When In2Al5As4P3 (space group R3m, #160) (-1% biaxial strain in the (0001) plane) is calculated with PET-OMAD-S (machine-learned potential), the volume per atom is 22.9 Å^3/atom. When SrMgAg2 (space group R-3m, #166) is calculated with HSE06, the volume per atom is 26.9 Å^3/atom. When NbVW (space group P4/nmm, #129) is calculated with HSE06, the volume per atom is 15.5 Å^3/atom. We ran PBEsol on Ca2PdAuP2 (space group Amm2, #38) and found that its volume per atom is 19.9 Å^3/atom. We ran PET-OMAD-S+D3(BJ) (machine-learned potential) on CdI2-type hafnium diselenide (-0.8% uniaxial strain along [11-20]) and found that its volume per atom is 22.4 Å^3/atom. When MnRuNiAl (space group F-43m, #216) (+2.25% uniaxial strain along [001]) is calculated with r²SCAN, the volume per atom is 12.8 Å^3/atom. When PtSi2 (space group Fm-3m, #225) is calculated with HSE06, the volume per atom is 15.8 Å^3/atom. When WAl2 (space group Cmcm, #63) (at 6 GPa) is calculated with optB88-vdW, the volume per atom is 14.8 Å^3/atom. When Sc2Si (space group P4/nmm) is calculated with r²SCAN, the volume per atom is 20.3 Å^3/atom. We ran BEEF-vdW on NiCuC4N4 (space group Cmcm, #63) (remark: doubtful: it relaxed to a cell whose proportions differ from the given one's by over 8%) and found that its volume per atom is 17.2 Å^3/atom. When Ga2AsN (space group P-4m2, #115) is calculated with r²SCAN, the volume per atom is 16.5 Å^3/atom. We ran PBEsol on Rh4NiAu (space group P4/mmm, #123) and found that its volume per atom is 13.6 Å^3/atom. When HfTiAg2 (space group P4mm) is calculated with LDA, the volume per atom is 17.1 Å^3/atom. We ran r²SCAN on MgLaAgSi2 (space group I-4m2, #119) and found that its volume per atom is 20.4 Å^3/atom. We ran r²SCAN on Ag2TiSe3 (space group Imm2, #44) and found that its volume per atom is 26.0 Å^3/atom. We ran rigid-ion Morse (force field) on Sc2SiGeO7 (space group Cm, #8) (-0.75% biaxial strain in the (001) plane) and found that its volume per atom is 12.0 Å^3/atom. When Ti4WRu3 (space group P4/mmm, #123) is calculated with r²SCAN, the volume per atom is 14.8 Å^3/atom. We ran PBEsol on chalcopyrite magnesium silicon arsenide (-2% biaxial strain in the (110) plane) and found that its volume per atom is 22.9 Å^3/atom. We ran r²SCAN on Pd2PtAg (space group P4/mmm, #123) and found that its volume per atom is 15.5 Å^3/atom. We ran r²SCAN on PbLa2SnO6 (space group R3, #146) and found that its volume per atom is 16.2 Å^3/atom. We ran HSE06 on Sn2CGe (space group P63mc, #186) (-2.4% biaxial strain in the (10-10) plane) and found that its volume per atom is 21.2 Å^3/atom. We ran SevenNet-0 (machine-learned potential) on Y2Fe2Ga (space group Immm, #71) (remark: doubtful: it relaxed to a cell whose proportions differ from the given one's by over 8%) and found that its volume per atom is 18.6 Å^3/atom. When MgBe5S2Te4 (space group P3m1, #156) (+1.5% uniaxial strain along [0001]) is calculated with PBEsol, the volume per atom is 21.0 Å^3/atom. We ran LDA on GaAl3N3As (space group Pm) and found that its volume per atom is 12.9 Å^3/atom. When NaInSTe (space group Cc, #9) is calculated with PBEsol, the volume per atom is 31.2 Å^3/atom. When BeZnCd4Te6 (space group Cm, #8) is calculated with PBEsol, the volume per atom is 30.7 Å^3/atom. When Ge2SnS2Te (space group P3m1, #156) is calculated with PBEsol (remark: doubtful: it relaxed to a cell whose proportions differ from the given one's by over 8%), the volume per atom is 23.0 Å^3/atom. We ran TM on zincblende gallium bismuthide (space group F-43m, #216) and found that its volume per atom is 31.5 Å^3/atom. When V2CuRuNi2Ga2 (space group C222, #21) is calculated with PBEsol, the volume per atom is 12.3 Å^3/atom. We ran r²SCAN on CsGaTe2 (space group P42/m) and found that its volume per atom is 55.5 Å^3/atom. In experiments on CsGaTe2 (C2/c), the volume is 38.40 Å³/atom (diffraction). We ran r2SCAN+D3(BJ) on Bi2OS2 (space group P4/nmm, #129) (+1% biaxial strain in the (001) plane) and found that its volume per atom is 21.9 Å^3/atom. When Mg2WO5 (space group Cmcm, #63) is calculated with PBEsol, the volume per atom is 12.0 Å^3/atom.